{"formula": "GeO₂", "sg": "No. 70", "xc": "HSE06", "volume [Å³/atom]": 13.4, "experiment": "GeO2 (P42/mnm): volume 9.26 Å³/atom (diffraction)"}
{"formula": "Ti₇TeO₁₆", "sg": "No. 8", "xc": "PBEsol", "volume [Å³/atom]": 11.8}
{"formula": "ScRh3Ge2", "sg": "P-3m1", "xc": "r2SCAN", "volume [Å³/atom]": 14.9}
{"formula": "Na₂B₅C₂N₃", "sg": "No. 20", "xc": "r2SCAN", "volume [Å³/atom]": 10.9}
{"formula": "LaCo₄Si₃P₉", "sg": "No. 146", "xc": "r²SCAN+rVV10", "volume [Å³/atom]": 14.1}
{"formula": "PaCo₂Al", "sg": "No. 225", "xc": "r2SCAN", "volume [Å³/atom]": 16.0}
{"formula": "NiRh₃Al₅O", "sg": "No. 119", "xc": "r2SCAN", "volume [Å³/atom]": 12.7}
{"formula": "AgHgCd35Te24Se12", "sg": "P-4m2", "case": "no spin", "xc": "r²SCAN+rVV10", "volume [Å³/atom]": 32.1}
{"formula": "AgGePH₃Br₃", "sg": "No. 9", "xc": "HSE06", "volume [Å³/atom]": 25.8}
{"formula": "O3-NaScO2", "sg": "R-3m", "xc": "r2SCAN", "volume [Å³/atom]": 11.6, "experiment": "volume 11.77 Å³/atom (diffraction)"}
{"formula": "LiThNH₂", "sg": "No. 123", "xc": "r2SCAN", "volume [Å³/atom]": 10.3}
{"formula": "CsK3Sn2Cl8", "sg": "P1", "xc": "r2SCAN", "volume [Å³/atom]": 31.5}
{"formula": "TlBiS2", "sg": "C2/m", "xc": "r2SCAN", "volume [Å³/atom]": 27.3, "experiment": "TlBiS2 (R-3m): volume 26.59 Å³/atom (295 K, diffraction)"}
{"formula": "Sr₇Mg₄Cd₁₃As₁₆", "sg": "No. 156", "xc": "r²SCAN+rVV10", "volume [Å³/atom]": 24.9}
{"formula": "ErRh₄B₄", "sg": "No. 68", "xc": "r2SCAN", "volume [Å³/atom]": 11.5, "experiment": "ErRh4B4 (P42/nmc): volume 11.48 Å³/atom (diffraction)"}
{"formula": "Si₃₉BC₃₉Sb", "sg": "No. 1", "xc": "r2SCAN", "volume [Å³/atom]": 10.5}